At the r2SCAN level, Cl4 I1 Rb5 in P4/mmm, #123 (same cell size and shape as Cs₅Cl₄I) shows a theoretical VBM–CBM gap of 4.07 eV.
At the PBEsol level, Al1 Bi2 Fe1 O6 in R3, #146 (remark: not the ground state) shows a theoretical VBM–CBM gap of 0.77 eV.
According to LDA+U, Pb2ZrTiO6 in P4mm has a theoretical VBM–CBM gap of 2.34 eV.
At the PBEsol level, Al2 La1 in Fd3̄m, #227 (same cell size and shape as CaAl₂) shows a lowest zone-centre optic mode frequency (negative when imaginary) of 111.8 cm^-1.
According to PBEsol, Ga1 Te2 Tl1 in P4/mmm, #123 has a ρ of 7.812 g cm⁻³, a mean nearest-neighbour distance of 3.139 Å, a lattice parameter a of 5.987 Å, a lattice constant c of 3.139 Å and an average distance from the Tl site to its 6 nearest neighbors of 3.300 Å.
According to LDA, wurtzite BP has a volume per atom of 11.3 Å3/atom. When BP (F-43m) is measured, the volume is 11.68 Å³/atom (diffraction).
At the PBEsol level, a sheet of LaLuGeI2 (remark: doubtful: the gap is so narrow that the bands may be inverted) shows a directionally averaged hole effective mass (harmonic mean) of 0.424 m₀.
According to PBE, Al1 Ga1 In2 N4 in P3m1, #156 ((0001) in-plane biaxial strain of -0.5%) has a theoretical min. direct gap of 0.486 eV.
At the PBEsol level, Ca1 O4 Zn3 in Cm, #8 shows a formation energy of -1.80 eV atom⁻¹.
According to vdW-DF-cx, Hf1 O8 Zr3 in Pmm2, #25 ((001) in-plane biaxial strain of +3%) (remark: doubtful) has a directionally averaged hole effective mass (harmonic mean) of 1.361 m₀.
At the vdW-DF-C09 level, 2H-SiC (starting from the wurtzite structure) shows a formation energy of -0.25 eV atom⁻¹. In experiments on SiC (phase not stated), the formation enthalpy is -0.338 eV/atom (298 K).
According to PBEsol+U, Cr2 O3 in R3̄c, #167 ((0001) in-plane biaxial strain of +0.5%) has a largest local spin magnetic moment μ_spin of 2.932 μ_B. Experimentally, unstrained Cr2 O3 (R-3c) has an ordered moment of 2.8 μB (for Cr, 4.2 K).
According to PBE, CoNbMo2O10 in P4mm has a magnetization M of 0.29 Bohr magnetons per atom.
According to rev-vdW-DF2, Mg1 O2 Sn1 in Pm, #6 has a volume per atom of 15.9 Å3/atom.
According to PBEsol, O4 Si1 Sn1 in P2, #3 has a lattice parameter a of 5.734 Å, a unit-cell edge length b of 5.275 Å, a lattice constant c of 8.392 Å, a ρ of 4.178 g cm⁻³, a mean nearest-neighbour distance of 1.726 Å and a lattice parameter β (conventional cell) of 98.13 deg.
At the PBEsol level, Ba2 Hg1 O3 in C2/c, #15 shows a ρ of 7.638 g cm⁻³, a mean nearest-neighbour distance of 2.320 Å, a lattice parameter a of 6.095 Å, a unit-cell edge length b of 11.80 Å, a lattice constant c of 12.69 Å and a lattice parameter β (conventional cell) of 94.50 deg.
According to HSE06@PBE, Bi1 Li2 Nb1 O6 in R3, #146 has a theoretical VBM–CBM gap of 2.79 eV.
According to PBE+D3(BJ), Re1 S4 W1 in P6̄m2, #187 has a formation energy of -0.65 eV atom⁻¹.
According to PBEsol, O9 Te1 W2 in Imma, #74 (ordered Imma structure with 44% unlike-atom pairs) (remark: doubtful: it includes the strain energy of another functional's geometry) has an energy relative to the ordered Cmmm structure of -7.752 meV/atom.
At the Buckingham (force field) level, anatase TiO₂ in I4₁/amd, #141 ((001) in-plane biaxial strain of +2.4%) shows a volume per atom of 11.6 Å3/atom. In the lab, unstrained TiO2 (I41/amd) shows a volume of 11.36 Å³/atom (diffraction).
At the PBEsol level, PtNiGe2 in Pmn21 (+3% uniaxial strain along [001], other dimensions held) shows a total DOS at the Fermi energy of 0.383 states/eV per atom.
According to PBEsol, Ag2 Cu1 Sn1 in Fm3̄m, #225 (under 12 GPa pressure) (remark: doubtful) has a ⟨vF⟩ of 12.02 10⁵ m/s.
According to PW91, Ga4N2PAs in P3m1 (+0.75% uniaxial strain along [0001]) has a density of states N(E) averaged over approximately EF ± 0.2 eV of 0.076 states/eV per atom.
At the PBEsol level, Ag2 Pb1 S4 Zn1 in I4̄2m, #121 ((100) in-plane biaxial strain of +1.2%) shows a theoretical VBM–CBM gap of 0.00 eV.
According to PBEsol, a sheet of NiO (-1.5% biaxial strain in its plane) has a density of states N(E) averaged over approximately EF ± 0.2 eV of 0.730 states/eV per atom, a spin polarization near the Fermi level of -30.49 %, a largest local spin magnetic moment μ_spin of 0.799 μ_B and an average in-plane stress (tensile positive) of -3.727 N/m.
At the PBE level, anduoite (RuAs₂) (under 4 GPa pressure) (remark: without LO-TO splitting) shows a highest Γ-point phonon frequency of 303 cm^-1.
According to PBEsol, Mo1 O12 W3 in P4, #75 (ε_[001] = +2%, uniaxial) has a mean strain normal to the load axis of -0.326 %.
According to PBE, InGaAl2O6 in Cm (+1% uniaxial strain along [100]) (remark: doubtful) has a directionally averaged hole effective mass (harmonic mean) of 3.697 m₀.
At the HSE06@PBE level, rock-salt RbBr in Fm-3m shows a theoretical min. direct gap of 5.450 eV. Experiment gives it a band gap of 7.2 eV.
At the r2SCAN+D3(BJ) level, VHfZrNbO8 in I-4 shows a magnetization M of 0.17 Bohr magnetons per atom.
At the r2SCAN level, Ca1 F4 Mn1 in I4/mcm, #140 ((001) in-plane biaxial strain of +1.2%) shows a magnetization M of 0.83 Bohr magnetons per atom.
At the PBE+U level, Mn2 Mo4 O17 Tl1 in P3̄m1, #164 shows a magnetization M of 0.29 Bohr magnetons per atom.